First-principles data

## elemental rubidium in Im-3m, biaxially strained by +0.8% in the (001) plane
PBE+SOC results
bulk resistivity × MFP, basal plane: 22.37 10⁻¹⁶ Ω m²
bulk resistivity × MFP, c direction: 22.52 10⁻¹⁶ Ω m²
energy difference ΔE with respect to the unstrained lattice: 0.138 meV/atom
average in-plane normal stress (+ tensile, − compressive): 0.055 GPa

## AlB5N6 in P31m
DFT (PBEsol) results
harmonic average of the effective mass of holes over crystal directions: 0.748 m_0
isotropic shear modulus μ (Hill approximation): 276.2 GPa
aggregate Young's modulus Y (VRH): 652.3 GPa
maximum phonon frequency at Γ (simulation cell): 1051 cm-1
energy of mixing ΔE_mix (reference states: AlN and BN, both in space group P63mc): 133.6 meV/atom
νH: 0.181

## HfNb3C4 in Pm-3m
DFT-LDA results
polycrystalline longitudinal elastic wave velocity vl: 8.046 km s⁻¹
vt (polycrystal): 4.840 km s⁻¹
ΘD (elastic): 715.6 K

## VRuN in P4/nmm
DFT (PBEsol) results
C33: 502.1 GPa
C44: 165.9 GPa
νH: 0.263
polycrystalline longitudinal elastic wave velocity vl: 7.959 km s⁻¹
vt (polycrystal): 4.513 km s⁻¹
ΘD (elastic): 687.4 K

## zircon-type hafnium(IV) silicate, P = 3 GPa
HSE06@PBE results
calculated smallest valence-to-conduction band gap at the same k-point: 7.913 eV

## rock-salt TaC in Fm-3m, at 2 GPa
DFT (PBEsol) results
mean atomic volume: 10.9 Å³ per atom
measured: TaC (Fm-3m) at ambient pressure: volume = 11.04 Å³/atom (diffraction)

## zinc blende magnesium monosulfide
DFT (PBE) results
mean atomic volume: 23.1 Å³ per atom
measured: MgS (Fm-3m): volume = 17.61 Å³/atom (diffraction)

## WC-type niobium(III) nitride in P-6m2, biaxially strained by -2% in the (11-20) plane
LDA (VWN) results
calculated E_gap: 0.00 eV
measured: unstrained NbN (δ, cubic, Fm-3m): band gap = 0 eV (a metal, no gap)

## ordered CdS0.5Se0.5 in P-4m2, biaxially strained by -2.4% in the (001) plane
HSE06@PBE results
calculated smallest valence-to-conduction band gap at the same k-point: 1.586 eV

## Ru2CuAl in I-4m2
DFT (PBEsol) results
lowest zone-centre optic mode frequency (negative when imaginary): 158.2 cm-1
phonon-induced electrical resistivity parallel to the basal plane at room temperature: 58.53 μΩ cm
phonon contribution to the c-axis resistivity at room temperature: 73.80 μΩ cm
electron-phonon coupling strength λ: 0.938
electron mean free path λ (300 K): 1.624 nm

## AlAg3 in Pm-3m
PET-OMAD-S (machine-learned potential) results
mean atomic volume: 16.2 Å³ per atom

## W3Nb2 in I4/mmm
r2SCAN meta-GGA results
bulk resistivity × MFP, basal plane: 8.008 10⁻¹⁶ Ω m²
bulk resistivity × MFP, c direction: 10.32 10⁻¹⁶ Ω m²
νH: 0.321
polycrystalline longitudinal elastic wave velocity vl: 5.165 km s⁻¹
vt (polycrystal): 2.651 km s⁻¹
ΘD (elastic): 346.5 K

## CsCl-type LaIn in Pm-3m
DFT (PBEsol) results
mean atomic volume: 29.5 Å³ per atom

## GaBP2 in P-4m2, +3% biaxial strain in the (001) plane, other dimensions held
HSE06@PBE results
calculated smallest valence-to-conduction band gap at the same k-point: 1.498 eV

## TiAgCuAl in P4mm
SevenNet-0 (machine-learned potential) results
remark: doubtful: it relaxed to a cell whose proportions differ from the given one's by over 8%
bulk modulus K: 128 GPa

## ordered Hf0.5Zr0.5C in I4_1/amd
DFT-LDA results
DOS near EF (about ±0.2 eV): 0.144 states/eV per atom

## lanthanum monoselenide in Fm-3m, with the lattice vectors of LaS
PET-OMAD-S (machine-learned potential) results
bulk modulus K: 112 GPa
measured: unstrained LaSe (Fm-3m): bulk modulus = 74 GPa

## AlB2-type titanium diboride, P = 1.5 GPa
r2SCAN meta-GGA results
DOS near EF (about ±0.2 eV): 0.128 states/eV per atom
orientationally averaged unscreened plasma frequency: 3.722 eV
Drude plasma frequency for light polarized in the basal plane: 3.817 eV
c-axis unscreened plasma energy: 3.525 eV
direction-averaged ρλ: 22.68 10⁻¹⁶ Ω m²
bulk resistivity × MFP, basal plane: 20.81 10⁻¹⁶ Ω m²

## AlBNP in P3m1, biaxially strained by +0.8% in the (0001) plane
DFT (PBEsol) results
mean atomic volume: 11.6 Å³ per atom

## Cs4ClF3 in Pm-3m
WC results
CBM effective mass: 0.43 m_0

## antifluorite disodium selenide
PBE0@PBE results
calculated smallest valence-to-conduction band gap at the same k-point: 3.648 eV

## TiNbAlC in P-6m2
DFT (PBEsol) results
mean atomic volume: 13.9 Å³ per atom

## rock salt strontium monosulfide in Fm-3m, +1.2% uniaxial strain parallel to [111]
DFT-LDA results
harmonic average of the effective mass of holes over crystal directions: 0.479 m_0
energy difference ΔE with respect to the unstrained lattice: 0.822 meV/atom
applied uniaxial stress (σ > 0 for tension): 0.859 GPa

## indium monophosphide, -2.4% uniaxial strain parallel to [110]
Vashishta (force field) results
energy difference ΔE with respect to the unstrained lattice: 3.891 meV/atom
applied uniaxial stress (σ > 0 for tension): -2.046 GPa

## cadmium(II) telluride
DFT (PBE) results
CBM effective mass: 0.05 m_0
measured: electron mass = 0.1 m_e (298 K)

## γ′-TaCo3, -1% uniaxial strain parallel to [001]
DFT (PBEsol) results
bulk resistivity at room temperature: 11.5 μΩ cm

## Sc2GaN3 in P-3m1
SCAN results
calculated E_gap: 1.23 eV

## B2NAs in P-4m2, -1.5% uniaxial strain along [110]
revPBE results
energy difference ΔE with respect to the unstrained lattice: 2.231 meV/atom
applied uniaxial stress (σ > 0 for tension): -4.908 GPa

## antifluorite sodium monoxide, -3% uniaxial strain parallel to [001]
optB88-vdW results
CBM effective mass: 0.34 m_0

## rock-salt LaSb in Fm-3m
DFT (PBEsol) results
orientationally averaged unscreened plasma frequency: 1.614 eV
direction-averaged ρλ: 97.30 10⁻¹⁶ Ω m²
Fermi-surface average of vF: 5.398 10⁵ m/s

## CdMg2Bi2 in P-3m1
PET-MAD-S 1.6 (machine-learned potential) results
bulk modulus K: 42 GPa

## hexagonal tantalum diboride
PET-OMAD-S (machine-learned potential) results
mean atomic volume: 9.0 Å³ per atom
measured: volume = 8.90 Å³/atom (diffraction)